Crystal & Space group & Case & Theory & Remark & Result & measured \\
\hline
Ga₂AlAs₂Sb & Imm2 & -0.75% uniaxial strain parallel to [100] & DFT-r2SCAN & - & unit cell dimension a 4.097 Å; cell length b 4.132 Å; lattice parameter c 17.54 Å; calculated density 4.899 g cm⁻³; ⟨dNN⟩ 2.498 Å; shortest Ga–X distance (X in the first shell) 2.475 Å & - \\
PdCo3 & P-6m2 & - & rSCAN & doubtful: it includes the strain energy of another functional's geometry & formation energy per atom 0.1 eV per atom & - \\
cinnabar mercury telluride & P3₁21 & - & optB88-vdW & - & calculated band gap 0.4 eV & HgTe (zincblende, F-43m): band gap 0.0 eV (298 K, zero-gap, direct) \\
ZnPbCl₆ & R3̄ & - & DFT-PBE & doubtful & ε(0) 24 & - \\
NbPdSi₂ & P2₁/m & 6 GPa & DFT-PBE & - & electronic density of states near the Fermi level (within about 0.2 eV) 0.391 states/eV per atom & - \\
Ba₂TiPbO₆ & P4/mmm & - & PW91 & doubtful: it includes the strain energy of another functional's geometry & formation energy per atom -2.5 eV per atom & - \\
AuMnV₂O₇ & C2 & - & DFT-PBE & doubtful & maximum site-projected spin moment 3.123 Bohr magnetons & - \\
Ga₂AsP & Cm & +2% uniaxial strain parallel to [001] & revPBE+D3 & - & calculated band gap 1.1 eV & unstrained Ga2AsP (alloy, F-43m): band gap 2.0 eV (300 K) \\